## Ga3InTe3S in P3m1, No. 156, (0001)-plane biaxial strain: +2%
rVV10 results
remark: without LO-TO splitting
ω_max(Γ): 262 cm-1

## Ni2YSi2 in I4/mmm, No. 139, (110)-plane biaxial strain: +2%
DFT (PBEsol) results
remark: without LO-TO splitting
ω_max(Γ): 368 cm-1

## MgCsH2F in P4/mmm, No. 123
DFT (r2SCAN) results
cell volume per atom: 15.1 Å3/atom

## Pt5PdCo2 in I4/mmm, No. 139, uniaxially strained by +2.4% along [001]
AM05 results
magnetic moment: 0.75 μB/atom

## Sr2CaMg3 in P4/mmm
SevenNet-0 (machine-learned potential) results
remark: without LO-TO splitting
ω_max(Γ): 159 cm-1

## AuBa2As in Fm-3m, No. 225, at the lattice parameters of Ba2AuSb
PBEsol+D3(BJ) results
remark: without LO-TO splitting
ω_max(Γ): 96 cm-1

## α-elemental boron, uniaxially strained by +0.75% along [11-20]
rMS-RPBEl results
E(ε) − E(0): 0.507 meV/atom
uniaxial stress (tension positive): 3.122 GPa

## GeSn in P-6m2, No. 187
DFT (r2SCAN) results
cell volume per atom: 28.8 Å3/atom

## Lu2Li2STe3 in C2, No. 5
hybrid DFT (HSE06) results
electron effective mass m*: 0.70 m₀

## gallium monoselenide in C2/m, No. 12
rVV10 results
cell volume per atom: 25.6 Å3/atom
lab value: GaSe (P63/mmc): volume = 24.24 Å³/atom (diffraction)

## GaAl2Cr6C3 in C2/m, No. 12
DFT (PBEsol) results
average nearest-neighbor distance around Al (CN = 12): 2.749 Å
average nearest-neighbor distance around Ga (CN = 12): 2.747 Å

## AuLa3S6 in P-1, No. 2, (001)-plane biaxial strain: -1.2%
DFT (PBEsol) results
cell volume per atom: 24.6 Å3/atom

## ZrHfSe2Te2 in P2/m
optB86b-vdW results
cell volume per atom: 27.7 Å3/atom

## AlYLuMg in F-43m, No. 216
PET-OMAD-S (machine-learned potential) results
polycrystalline longitudinal sound velocity: 4.257 km/s
polycrystalline transverse sound velocity: 2.446 km/s
Debye temperature (elastic): 282.8 K

## IrPtMo6 in Pm-3, No. 200
LDA (VWN) results
near-Fermi-level density of states (DOS, window half-width ≈ 0.2 eV): 1.205 states/eV per atom

## Ag4SiGeS6 in Cm, No. 8
vdW-DF3-opt1 results
near-Fermi-level density of states (DOS, window half-width ≈ 0.4 eV): 0.104 states/eV per atom

## CuSiSO2 in Pmc21
TM results
remark: doubtful: it includes the strain energy of another functional's geometry
formation energy referenced to the Pmma phases of CuSiO3 and CuSiS3: 34.97 meV/atom

## Ca4PNBr2 in P2/m
HISS results
calculated energy band gap: 2.51 eV

## Zn3Ni2Nb in P4/mmm, No. 123
hybrid DFT (HSE06) results
cell volume per atom: 13.2 Å3/atom

## H2As2ZrO6 in P-3m1, No. 164
HSE06+D3 results
D_calc: 3.668 g/cc
mean nearest-neighbour distance: 1.643 Å
length of lattice vector a: 5.672 Å
c lattice constant: 5.510 Å
average nearest-neighbor distance around As (CN = 4): 1.628 Å

## BiLaO2Se in I4mm, No. 107
DFT (PBEsol) results
remark: without LO-TO splitting
ω_max(Γ): 433 cm-1

## AlCrS3 in Cmc21, No. 36
rVV10 results
cell volume per atom: 19.7 Å3/atom

## BaMnGe in P4/nmm, -1% biaxial strain in the (100) plane
DFT (PBEsol) results
near-Fermi-level density of states (DOS, window half-width ≈ 0.2 eV): 0.838 states/eV per atom
spin polarization P close to the Fermi level: -40.15 %
maximum site-projected spin moment: 2.346 μB
E(ε) − E(0): 1.008 meV/atom
mean in-plane stress (negative in compression): -0.547 GPa
lab value: unstrained BaMnGe (P4/nmm): ordered moment = 3.7 μB (for Mn, by neutron diffraction)

## scheelite lutetium vanadate, shear strain of +1.5% between the [100] and [001] directions
hybrid DFT (HSE06) results
calculated energy band gap: 4.17 eV
lab value: unstrained LuVO4 (I41/amd): band gap = 3.87 eV (luminescence excitation spectra)